{"compound": "cubic tin monotelluride", "observed": "volume 31.45 Å³/atom (diffraction)", "method": "LDA", "volume [Å³/atom]": 30.5}
{"compound": "tetragonal YRu2Si2", "space_group": "No. 139", "system": "using the LaRu2Si2 cell parameters", "method": "PBE", "density of states within about 0.2 eV of the Fermi level [states/eV per atom]": 0.524}
{"compound": "rock salt zirconium(III) nitride", "space_group": "No. 225", "method": "r2SCAN+rVV10", "density of states within about 0.4 eV of the Fermi level [states/eV per atom]": 0.317}
{"compound": "TaRhAl2", "space_group": "P4/mmm", "method": "r2SCAN", "phonon-limited resistivity at 300 K [μΩ cm]": 16.7}
{"compound": "stishovite (silicon(IV) oxide)", "space_group": "No. 136", "system": "at 16 GPa", "observed": "SiO2 (P42/mnm) at ambient pressure: Poisson's ratio 0.217 (single crystal, Hill average of measured single-crystal constants); SiO2 (stishovite (rutile structure), P42/mnm) at ambient pressure: C13 203 GPa (298 K), C33 776 GPa (298 K), C44 252 GPa (298 K); SiO2 (stishovite, P42/mnm) at ambient pressure: longitudinal speed of sound 11.7 km/s (298 K, isotropic average from elastic moduli), transverse speed of sound 7.16 km/s (300 K)", "method": "LDA", "elastic constant C13 [GPa]": 235.7, "elastic constant C33 [GPa]": 830.7, "elastic constant C44 [GPa]": 281.9, "Poisson's ratio (Hill average)": 0.249, "longitudinal speed of sound in a polycrystal [km/s]": 12.43, "transverse speed of sound in a polycrystal [km/s]": 7.188}
{"compound": "CaPd2Si2", "space_group": "I4/mmm", "system": "on the lattice of CaNi2Si2", "method": "PBEsol", "resistivity from phonons at 300 K (in the basal plane) [μΩ cm]": 22.12, "resistivity from phonons at 300 K (along c) [μΩ cm]": 14.05, "electron-phonon coupling constant λ": 0.380, "electrons' mean free path at 300 K [nm]": 7.595}
{"compound": "tetragonal NbCo2Al", "space_group": "No. 123", "method": "PBEsol", "density of states within about 0.2 eV of the Fermi level [states/eV per atom]": 0.723, "mean Fermi velocity [10⁵ m/s]": 3.836, "shear modulus (Hill average) [GPa]": 100.2, "Young's modulus (Hill average) [GPa]": 259.4, "elastic constant C11 [GPa]": 334.8, "elastic constant C12 [GPa]": 135.7}
{"compound": "c-boron nitride", "system": "(110) plane strained biaxially by -2%", "observed": "unstrained BN (F-43m): volume 5.91 Å³/atom (diffraction)", "method": "PBEsol", "volume [Å³/atom]": 5.7}
{"compound": "wurtzite aluminium nitride", "space_group": "No. 186", "system": "(0001) plane strained biaxially by +1%", "observed": "unstrained AlN (wurtzite, P63mc): band gap 6.28 eV (300 K)", "method": "HSE06", "computed band gap [eV]": 5.27}
{"compound": "β-elemental tin", "space_group": "No. 141", "system": "at 3 GPa", "method": "PBE+D3(BJ)", "density of states within about 0.2 eV of the Fermi level [states/eV per atom]": 0.454, "mean Fermi velocity [10⁵ m/s]": 13.18}
{"compound": "Mo2N", "space_group": "P42/mnm", "method": "PBEsol", "density of states within about 0.2 eV of the Fermi level [states/eV per atom]": 0.705}
{"compound": "beta-tin germanium", "space_group": "No. 141", "method": "LDA", "density of states within about 0.2 eV of the Fermi level [states/eV per atom]": 0.376, "mean Fermi velocity [10⁵ m/s]": 13.88, "energy relative to the lonsdaleite structure [meV/atom]": 152.5}
{"compound": "ScTaO4", "space_group": "I-4m2", "method": "PBEsol", "elastic Debye temperature [K]": 428.6}
{"compound": "tetragonal Ge2Si", "space_group": "No. 141", "system": "(001) plane strained biaxially by +1%", "method": "PBEsol", "remark": "doubtful", "lattice thermal conductivity along the c axis at 300 K [W/(m K)]": 35.38}
{"compound": "rhombohedral elemental antimony", "space_group": "No. 166", "observed": "a = 4.31 Å (trigonal), density 6.7 g/cm³ (rhombohedral, 293 K)", "method": "PBEsol", "lattice constant a [Å]": 4.322, "lattice constant c [Å]": 11.07, "density [g/cm³]": 6.771, "mean distance to the nearest neighbour [Å]": 2.924, "shortest distance from Sb to its first shell of neighbours [Å]": 2.924, "longest distance from Sb to its first shell of neighbours [Å]": 3.305}
{"compound": "Ba2SeS", "space_group": "P4/mmm", "method": "PBEsol", "density [g/cm³]": 4.761, "mean distance to the nearest neighbour [Å]": 3.228, "mean distance from S to its 6 nearest neighbours [Å]": 3.228, "mean distance from Se to its 6 nearest neighbours [Å]": 3.228}